With PBE+D3(BJ), we obtain for NbS2 (space group P-3m1) ((0001) in-plane biaxial strain of +3%, no out-of-plane cell relaxation) a D(E) averaged from about 0.2 eV below to about 0.2 eV above E_F of 0.661 states/eV per atom, an average Fermi velocity of 4.168 10⁵ m/s, an energy difference ΔE with respect to the unstrained lattice of 18.94 meV atom⁻¹ and an average in-plane normal stress (+ tensile, − compressive) of 5.378 GPa.

With rSCAN, we obtain for TaN (space group P63mc) a D(E) averaged from about 0.2 eV below to about 0.2 eV above E_F of 0.194 states/eV per atom.

Calculations on Mg3Cu2P2S (space group P4/mmm) with AM05 yield a D(E) averaged from about 0.2 eV below to about 0.2 eV above E_F of 0.412 states/eV per atom.

Calculations on Sn3Si5 (space group R3m) with GGA-PBE (remark: doubtful) yield a D(E) averaged from about 0.2 eV below to about 0.2 eV above E_F of 0.023 states/eV per atom.

Calculations on FeAuNi2 (space group R-3m) with r2SCAN+rVV10 yield a D(E) averaged from about 0.2 eV below to about 0.2 eV above E_F of 0.857 states/eV per atom, an average Fermi velocity of 3.913 10⁵ m/s, a spin polarisation in the vicinity of the Fermi level of -67.94 % and a maximum atom-resolved spin moment of 3.046 μB.

Calculations on Cu (space group Fm-3m) with DFT-LDA yield a D(E) averaged from about 0.2 eV below to about 0.2 eV above E_F of 0.286 states/eV per atom, an average Fermi velocity of 11.21 10⁵ m/s, a Voigt–Reuss–Hill shear modulus of 63.07 GPa, an E_VRH of 170.1 GPa, a c11 of 229.8 GPa and a c12 of 165.1 GPa. When Cu (Fm-3m) is measured, the shear modulus is 45 GPa (291 K), the Young's modulus is 130 GPa (fcc, 298 K), the C11 is 170 GPa (single crystal, 300 K, ultrasonic pulse-echo) and the C12 is 121 GPa (fcc, single crystal, 298 K).

Calculations on NbWS2Te2 (space group P3m1) with rev-vdW-DF2 yield a D(E) averaged from about 0.2 eV below to about 0.2 eV above E_F of 0.638 states/eV per atom.

Calculations on Co (space group Fd-3m) with DFT-LDA (remark: doubtful) yield a D(E) averaged from about 0.2 eV below to about 0.2 eV above E_F of 1.565 states/eV per atom, a spin polarisation in the vicinity of the Fermi level of -58.92 %, a Voigt–Reuss–Hill shear modulus of 87.33 GPa, an E_VRH of 231.6 GPa, a Poisson's ratio (Voigt–Reuss–Hill average) of 0.326 and a longitudinal wave velocity of the polycrystalline aggregate of 6.019 km s⁻¹. Experiment gives Co (P63/mmc) a shear modulus of 77.47 GPa (polycrystal, averaged literature data, extrapolated to 0 K with empirical linear temperature law) and a Poisson's ratio of 0.3. Experiment gives Co (hcp, P63/mmc) a Young's modulus of 206 GPa and a longitudinal speed of sound of 5798 m/s (polycrystal).

With GGA-PBEsol, we obtain for Zr2Ge2TeO (space group P4mm) (at 7.5 gigapascals) (remark: doubtful: the average over energy may be far from the value at the Fermi level itself, and can even change the other way) a D(E) averaged from about 0.2 eV below to about 0.2 eV above E_F of 0.164 states/eV per atom.

With PBE+D3(BJ), we obtain for Ti3Se5Te (space group P3m1) (at the lattice parameters of Hf3Se5Te) (remark: doubtful) a D(E) averaged from about 0.2 eV below to about 0.2 eV above E_F of 0.303 states/eV per atom.

Calculations on ordered Ta0.25Nb0.75N (space group Pm) (uniaxial strain ε = +0.5% along [010]) with r²SCAN yield a D(E) averaged from about 0.2 eV below to about 0.2 eV above E_F of 0.268 states/eV per atom.

With LDA (VWN), we obtain for alpha-SnO (space group P4/nmm) ((001) biaxial strain, ε = -1.5%) a D(E) averaged from about 0.2 eV below to about 0.2 eV above E_F of 0.049 states/eV per atom.

With r²SCAN, we obtain for Ti3Nb2N5 (space group R-3m) (at the lattice parameters of Hf3Nb2N5) a D(E) averaged from about 0.2 eV below to about 0.2 eV above E_F of 0.465 states/eV per atom.

Calculations on ordered W0.5Mo0.5 (space group Cmmm) ((001) biaxial strain, ε = -1.5%) with GGA-PBEsol yield a D(E) averaged from about 0.2 eV below to about 0.2 eV above E_F of 0.535 states/eV per atom, an average Fermi velocity of 7.913 10⁵ m/s and an average in-plane normal stress (+ tensile, − compressive) of -8.331 GPa.

With PBEsol+D3(BJ), we obtain for In2CuSn (space group C2/m) (at 0.5 gigapascals) a D(E) averaged from about 0.2 eV below to about 0.2 eV above E_F of 0.378 states/eV per atom and an average Fermi velocity of 11.40 10⁵ m/s.

Calculations on LiZn (space group R-3m) with GGA-PBE yield a D(E) averaged from about 0.2 eV below to about 0.2 eV above E_F of 0.331 states/eV per atom.